Calculations on BaSrHfZrO6 in P4mm, No. 99 (1 + 1 superlattice) with SevenNet-l3i5 (machine-learned potential) yield a cell volume per atom of 14.8 Å³ per atom.
With PET-OMat-S (machine-learned potential), we obtain for Sn2Ge2SeSTe2 in P4mm, No. 99 (1 + 1 superlattice) a ΔH_f of -0.25 eV atom⁻¹.
With GGA-PBE, we obtain for InAlNSb in P3m1, No. 156 a cell volume per atom of 22.3 Å³ per atom.
With PBE+D3(BJ), we obtain for 2H-WSe2 in P63/mmc a hole conductivity effective mass (directional harmonic mean) of 0.830 m_e. In experiments on WSe2 (single layer, P63/mmc), the hole mass is 0.54 m_e (monolayer, film, ARPES).